Calculated properties

We ran r2SCAN+D4 on BiOF (R-3m) and found that its volume is 15.3 Å³ per atom. When BiOF (P4/nmm) is measured, the volume is 14.57 Å³/atom (diffraction).
When In₂ZrC (P6₃/mmc) is calculated with r2SCAN+SOC, the formation energy per atom is 0.62 eV/atom.
We ran PET-OMat-S (machine-learned potential) on WMnPd4 (P4/mmm) (remark: not the ground state) and found that its elastic constant C44 is 83.80 GPa, its polycrystalline Poisson's ratio ν (Hill average) is 0.282, its vL (polycrystal) is 4.018 km/s, its isotropic aggregate VS is 2.215 km/s and its θD^el is 296.8 K.
We ran PBEsol on Sr₂SnTe₅ (Cm) and found that its volume is 34.5 Å³ per atom.
We ran DD-RSH-CAM on C34H26 (P-1) (at 1.5 GPa) and found that its computed minimum direct band gap is 3.270 eV.
When BaSrZr2As4O16 (C2/m) (+1.2% shear strain between [010] and [001]) is calculated with mBJ, the computed minimum direct band gap is 4.908 eV.
We ran HSE06 on LaCoGe (P4/nmm) (-0.75% biaxial strain in the (001) plane) and found that its magnetic moment is 0.17 μB per atom.
We ran SevenNet-0 (machine-learned potential) on TlNbF₈ (Amm2) and found that its volume is 14.7 Å³ per atom.
We ran PBEsol+SOC on KYNiCl₆ (P312) and found that its highest spin moment of any atom is 1.437 Bohr magnetons and its maximum on-site orbital magnetic moment (absolute value) is 0.133 Bohr magnetons.
We ran SevenNet-l3i5 (machine-learned potential) on Ag₂HfTeO₆ (R3) and found that its volume is 14.5 Å³ per atom.
We ran PBEsol on CuAlS₂ (P4₂/m) and found that its volume is 22.4 Å³ per atom. In the lab, CuAlS2 (I-42d) shows a volume of 18.38 Å³/atom (diffraction).
When BaMn₂N₃ (Cmcm) is calculated with PBEsol, the volume is 14.6 Å³ per atom.
We ran HSE06 on Sr2BiAsO2Te3 (Cm) (on the lattice of Sr2BiSbO2Te3) and found that its average nearest-neighbour interatomic distance is 2.425 Å and its mean radius of the first coordination shell around the arsenic site is 1.760 Å.
We ran r2SCAN on Ti₄O₅ (I4/m) (-1% biaxial strain in the (100) plane) and found that its computed energy band gap is 0.00 eV.
We ran r2SCAN+rVV10 on Rb₂CuNiCl₆ (P3̄m1) and found that its N(E) within ~0.2 eV of EF is 0.469 states/eV per atom, its spin polarization around the Fermi energy is -99.99 % and its highest spin moment of any atom is 1.578 Bohr magnetons.
We ran LDA on ordered LiVSe₁.₅S₀.₅ (P3m1) and found that its computed energy band gap is 0.32 eV.
We ran LDA on LaPtGa₅ (P4/mmm) (remark: doubtful) and found that its N(E) within ~0.2 eV of EF is 0.441 states/eV per atom.
When USnS (P4/nmm) is calculated with HSE06 (remark: doubtful: the cells may be in different spin or electronic states, so their differences needn't come from the stated change), the magnetic moment is 1.01 μB per atom.
We ran r2SCAN on Sc₃PtGaAl₂SnGe (Ima2) and found that its volume is 18.5 Å³ per atom.
We ran PBEsol on MnCo4MgAl2 (Pmmm) and found that its volume is 11.6 Å³ per atom.
When Na₂GeSSe₂ (Cmc2₁) is calculated with r2SCAN, the volume is 27.4 Å³ per atom.
When PdS₂I₆ (P1̄) is calculated with SOGGA11-X, the computed minimum direct band gap is 3.273 eV.
When NaSbSe₂ (C2/c) (on the lattice of NaSbS2) is calculated with PBEsol, the shear modulus (VRH average) is 22.93 GPa, the modulus of elasticity (Hill average) is 57.56 GPa, the polycrystalline Poisson's ratio ν (Hill average) is 0.255, the vL (polycrystal) is 3.574 km/s, the isotropic aggregate VS is 2.049 km/s and the θD^el is 238.3 K.
When CaCu₃PdZn₂ (Fmm2) (-1.6% biaxial strain in the (001) plane) is calculated with vdW-DF (remark: doubtful), the N(E) within ~0.2 eV of EF is 0.333 states/eV per atom.